DFT results

## Tb2Pt6Ga in C2/m
r2SCAN results
B_0: 170 GPa

## Mg4 Ni1 Sn1 in Immm, no. 71, (001) slab, without spin polarization
r2SCAN results
surface formation energy: 0.56 J/m^2

## Cs1 Cu1 Lu2 Se4 in Cmcm, no. 63
r2SCAN results
crystal density: 6.80 g/cm3
formation energy ΔE_cp relative to the most competing phases: 35 meV/atom
cohesive energy of the solid: 4.57 eV/atom

## Ba4 O8 Pd1 Ta1 in Cmmm, no. 65
r2SCAN (on a learned potential's structures, which DFT didn't relax again where its forces were small, with any size correction from that potential's own relaxations) results
remark: here with no correction for the supercell's size
migration energy for vacancy-mediated O diffusion along the most favorable pathway: 1.45 eV

## K3 O6 Te2 Tl1 in P-3, no. 147
HSE06 results
computed electronic band gap: 3.78 eV

## manganous nitrate in Pa-3, no. 205
r2SCAN+rVV10 results
rigidity modulus: 9 GPa
elastic modulus (E): 25 GPa

## Cu1 Mg31 O32 in P4/mmm, no. 123
r2SCAN results
remark: the magnetic order is undecided
maximum atomic magnetic moment μ_max: 0.69 μ_B
magnetic polarization J: 0.02 T
energy change from FM to the most stable non-FM ordering: 0.0 meV per magnetic atom

## Al1 In1 Se3 in P61, no. 169
r2SCAN+rVV10 results
cell volume per atom: 26.6 Å³/atom

## Pd1 Sc1 Sn1 in P-62c, no. 190
r2SCAN results
cell volume per atom: 19.4 Å³/atom

## Bi2 S5 Te1 in P21/m, no. 11
r2SCAN+rVV10 results
cell volume per atom: 28.2 Å³/atom

## Na1 Rb3 in P63/mmc, no. 194
r2SCAN+rVV10 results
E_form: 0.02 eV/atom

## Ga1 K3 O3 in C2/m, no. 12
r2SCAN results
cell volume per atom: 17.7 Å³/atom

## Fe6 Ge6 Sc1 in P6/mmm, no. 191
r2SCAN results
maximum atomic magnetic moment μ_max: 2.51 μ_B
magnetic polarization J: 0.00 T
magnitude of the spin polarization at the Fermi level: 0.00 %
energy change from FM to the most stable non-FM ordering: -24 meV per magnetic atom
measured: ordered moment 1.52 μB (for Fe, 2 K, powder neutron diffraction)

## B1 Fe3 O6 in Pnma, no. 62
r2SCAN+U results
maximum atomic magnetic moment μ_max: 3.89 μ_B
magnetic polarization J: 0.00 T
energy change from FM to the most stable non-FM ordering: -199 meV per magnetic atom

## trivanadium tetrasulfide in C2/m, no. 12
r2SCAN results
maximum atomic magnetic moment μ_max: 1.84 μ_B
magnetic polarization J: 0.00 T
magnitude of the spin polarization at the Fermi level: 0.00 %
energy change from FM to the most stable non-FM ordering: -107 meV per magnetic atom

## Ag3 Ba2 In2 in Cmcm, no. 63
r2SCAN results
cell volume per atom: 28.9 Å³/atom

## Sc2 Sn1 Te4 in C2/m, no. 12
HSE06 results
computed electronic band gap: 0.37 eV

## Ni4 Pt1 Y1 in Cmmm, no. 65, (130) slab
r2SCAN results
surface formation energy: 2.06 J/m^2

## Sb2Te3 in R-3m, Cr on Sb's site
the study of a defect (r2SCAN+rVV10, against HSE06's band edges) results
E_f(defect) at E_F = (E_V + E_C)/2 for the most favorable chemical potentials: 0.10 eV
formation energy of the defect on its preferred site (Fermi level at midgap, most favourable chemical potentials): 0.10 eV

## Ba(BrO3)2·H2O in C2/c, no. 15
r2SCAN+rVV10 results
computed electronic band gap: 4.74 eV

## B4 Nb2 Ta1 in Immm, no. 71, (001) slab
r2SCAN results
E_ad (intact H2O, r2SCAN): -0.88 eV

## Au4 Cu3 Pd1 in P4/mmm, no. 123, (104) slab
r2SCAN results
remark: on (104), nearest to Au and Cu
dissociation barrier of adsorbed CO2 (r2SCAN): 1.87 eV
kinetic barrier to dissociative adsorption of CO2 gas with the r2SCAN meta-GGA: 1.735 eV
r2SCAN dissociative adsorption energy of CO2 (adjacent fragments): 1.59 eV
E_TS for CO2 dissociation in r2SCAN: 1.73 eV

## Be1 Co1 Ta4 in P4/mcc, no. 124, (332) slab, without spin polarization
r2SCAN results
surface formation energy: 2.91 J/m^2

## In2 Mo1 O6 in P42/mnm, no. 136
the study of doping limits (r2SCAN+rVV10, against HSE06's band edges) results
n-type doping limit below the conduction band minimum: -0.54 eV
p-type dopability limit above the valence band edge: 2.05 eV